compound  symmetry  system  experimental value  functional  volume [A^3/atom]
YCuSn2S4  P2/m  -  -  PBEsol  21.2
NiCl2  P21/c  -  NiCl2 (R-3m): volume 20.31 Å³/atom (diffraction)  r2SCAN+rVV10  20.0
Hf2IrRhFe2Ga2  P-4m2  -  -  PBEsol  14.3
Sr2AsBr  R-3m, no. 166  -  -  SevenNet-l3i5 (machine-learned potential)  33.7
RhCu5  Cmmm, no. 65  -  -  r2SCAN  11.9
Fe5Co6In  Immm, no. 71  +0.8% biaxial strain in the (001) plane  -  r2SCAN  12.2
Fe2Ir4Au3  C2/m, no. 12  -  -  PET-OMat-S (machine-learned potential)  15.1
4H-GeC  -  -1.5% uniaxial strain along [0001]  -  MACE-MPA-0 (machine-learned potential)  12.3
W6PtAl  Pm-3  -  -  r2SCAN  15.6
Co2PdGeSi2  P4/mmm, no. 123  -  -  r2SCAN  12.3
B2 ScAg  -  -  volume 19.86 Å³/atom (diffraction)  r2SCAN  20.0
WSSe  P3m1, no. 156  P3m1 order with 13% unlike pairs  -  PET-MAD-S 1.6+D3(BJ) (machine-learned potential)  19.2
Ba3Ga2O6  R-3c, no. 167  -  -  PBEsol  17.5
La2TaN3O  Immm, no. 71  -  -  r2SCAN  14.9
N3Cl  Cmc21, no. 36  at 4 GPa  -  HSE06+D3  14.4
CrPt4Pd3  I4/mmm  -  -  PBEsol  14.5
Ge4SSe2Te  P2/m, no. 10  at 4.5 GPa  -  LDA  20.4
ScOs2  Fd-3m, no. 227  -  -  PBEsol  16.3
CsPb2F5  I4/mmm, no. 139  -  -  vdW-DF3-opt2  19.3
Ti2WAl2  C2/m, no. 12  at 15 GPa  -  PBEsol  14.4
Lu2Ge2Te7  C2/m, no. 12  -  -  r2SCAN  36.5
LiBa2CuAs2  P-6m2, no. 187  -  -  PET-OMAD-S (machine-learned potential)  25.2
Ga2Al2NAs3  P-4m2, no. 115  -  -  GFN1-xTB (tight binding)  19.7
Pd5Ni4  Immm, no. 71  spins ferromagnetic  -  PBEsol  12.8
NaScSSe  R3m  -  -  r2SCAN  21.5
Mg5TeSe4  Immm, no. 71  -  -  r2SCAN  21.6
Au2In4Sn  I4mm  -2.4% uniaxial strain along [001]  -  PBEsol  22.6
V10Si6C  P-31m, no. 162  -  -  PBEsol  12.2
BeZn5Se2Te4  P3m1, no. 156  -  -  PBEsol  25.0
CaO  -  -2.4% uniaxial strain along [110]  unstrained CaO (Fm-3m): volume 13.97 Å³/atom (293 K, diffraction)  TM  13.7
MnPdN2  I-42d, no. 122  -  -  PET-MAD-S 1.6 (machine-learned potential)  11.1
C6H10Se6  C2, no. 5  at 6 GPa  -  rVV10  11.6